First-principles data

crystal	space group	system	functional	remark	result	measured
intermetallic Nb2Os	P-3m1	-	LDA	-	volume 16 Å³/atom	-
Na2CrSnI6 (sodium chromium tin iodide)	R3	-	PBEsol	without LO-TO splitting	highest zone-center phonon 164 cm-1	-
intermetallic Pd5Ni	P4/mmm	-	HISS	doubtful; without LO-TO splitting	highest zone-center phonon 242 cm-1	-
Ca2BiBr (calcium bismuth bromide)	R-3m	+2% [0001] uniaxial strain, lateral dimensions fixed	HSE06	-	computed smallest direct gap 1.134 eV; energy relative to the unstrained cell 1.368 meV/atom; uniaxial stress, positive in tension 0.651 GPa	-
intermetallic Ta5Ru	Cmmm	+4.5% [100] uniaxial strain, lateral dimensions fixed	HSE06	-	density of states within about 0.2 eV of the Fermi level 0.663 states/eV per atom; energy relative to the unstrained cell 30.13 meV/atom; uniaxial stress, positive in tension 12.63 GPa	-
ScInW2O8 (scandium indium tungsten oxide)	P-3m1	-	r2SCAN	-	volume 18 Å³/atom	-
TaMoN (tantalum molybdenum nitride)	P4/nmm	-	r2SCAN+SOC	-	volume 12 Å³/atom	volume = 12.34 Å³/atom (diffraction)
Y2C electride	-	shear strain of +4.5% between the [11-20] and [1-100] directions	optPBE-vdW	-	lowest optical phonon at the zone centre (negative if imaginary) 126.2 cm⁻¹	-
ordered SrSe0.25Te0.5S0.25	Cmmm	-	PBEsol	-	formation energy -1.9 eV/atom	-
intermetallic VMo2Co9	P-3m1	-	PBEsol+SOC	-	density of states within about 0.4 eV of the Fermi level 0.978 states/eV per atom	-
ZrCu2Ge2 (zirconium copper germanide)	I4/mmm	-	PBEsol	-	density of states within about 0.2 eV of the Fermi level 0.335 states/eV per atom; shear modulus (Hill average) 42.24 GPa; Young's modulus (Hill average) 115.0 GPa; elastic constant C11 197.2 GPa; elastic constant C12 106.1 GPa; elastic constant C13 108.4 GPa	-
C2 Si1 Ti1	R3m	ε_biax = +2% in the (0001) plane, all other strains zero	LDA	-	computed smallest direct gap 1.090 eV	-
Ba2 Ge1 O4	I4/mmm	+1% uniaxial strain parallel to [001]	MACE-MPA-0 (machine-learned potential)	-	energy relative to the unstrained cell 0.580 meV/atom; uniaxial stress, positive in tension 1.176 GPa	-
Br1 F5	Cmc2_1	at 3 gigapascals	HSE06+D3(BJ)	-	computed smallest direct gap 5.626 eV	-
intermetallic ZrTaFe2	P4/mmm	in the unit cell of ZrTaRu2	SevenNet-0 (machine-learned potential)	-	lowest optical phonon at the zone centre (negative if imaginary) 58.74 cm⁻¹	-
As1 Bi3 Te6	R3m	-	MACE-MPA-0+D3(BJ) (machine-learned potential)	-	shear modulus (Hill average) 18.93 GPa; Young's modulus (Hill average) 49.37 GPa; elastic constant C11 72.59 GPa; elastic constant C12 24.79 GPa; elastic constant C13 32.84 GPa; elastic constant C33 53.54 GPa	-
Cd2MgZn3Se6 (cadmium magnesium zinc selenide)	P1	-	PBEsol	-	electron effective mass 0.09 m_e	-
Mg2 O8 Sn1 W1 Zn2	C2/m	-	SevenNet-l3i5 (machine-learned potential)	-	shear modulus (Hill average) 51.82 GPa; Young's modulus (Hill average) 137.3 GPa; Poisson's ratio (Hill average) 0.325; longitudinal speed of sound in a polycrystal 5.740 km/s; transverse speed of sound in a polycrystal 2.926 km/s; elastic Debye temperature 426.9 K	-
As2 Nb1 P2 V1	Cm	-	AM05	doubtful: it includes the strain energy of another functional's geometry	formation energy -0.6 eV/atom	-
ordered In0.4Al0.6N	R3m	-	r2SCAN+D4	without LO-TO splitting	highest zone-center phonon 854 cm-1	-
C1 N1 Nb1 Ti1	R3m	-	HSE06	-	lowest optical phonon at the zone centre (negative if imaginary) 178.9 cm⁻¹	-
ordered Ge0.7Si0.3	R3m	ε_biax = +2.4% in the (11-20) plane, all other strains zero	MACE-MPA-0 (machine-learned potential)	without LO-TO splitting	highest zone-center phonon 354 cm-1	-
Bi2VSbO8	I-4	-	r2SCAN	-	computed smallest direct gap 2.704 eV	-
α-Ti	-	-	TM	-	volume 17 Å³/atom	volume = 17.66 Å³/atom (diffraction)
intermetallic CaSn2	P-3m1	+1.5% uniaxial strain parallel to [11-20]	r2SCAN	without LO-TO splitting	highest zone-center phonon 162 cm-1	-
Ge1 In2 S1	I-42d	-	r2SCAN	-	formation energy -0.4 eV/atom	-
intermetallic Pt3Zn	Cmmm	-	PBEsol	-	resistivity at 300 K 6 μΩ cm	-
ordered Cd0.5Zn0.5S0.25Se0.75	Amm2	-	PBEsol	-	bulk modulus 60 GPa	-
intermetallic MgScIrNi	F-43m	-	PBEsol	-	elastic constant C44 79.81 GPa; Poisson's ratio (Hill average) 0.341; longitudinal speed of sound in a polycrystal 4.803 km/s; transverse speed of sound in a polycrystal 2.361 km/s; elastic Debye temperature 320.0 K	-
Ti2NiAu	P4mm	+2.4% biaxial strain in the (100) plane	LDA	-	density of states within about 0.2 eV of the Fermi level 0.735 states/eV per atom; mean Fermi velocity 2.995 10⁵ m/s; energy relative to the unstrained cell 8.920 meV/atom; mean in-plane stress, positive in tension 4.299 GPa	-
Hf1 Se2 Sn1 Te2	C2/m	biaxially strained by +1% in the (100) plane	HSE06+D3(BJ)	-	density of states within about 0.2 eV of the Fermi level 0.280 states/eV per atom; energy relative to the unstrained cell 1.252 meV/atom; mean in-plane stress, positive in tension 0.760 GPa	-
RaTiO3 (radium titanium oxide)	Pm-3m	-	r2SCAN+D3(BJ)	-	volume 13 Å³/atom	-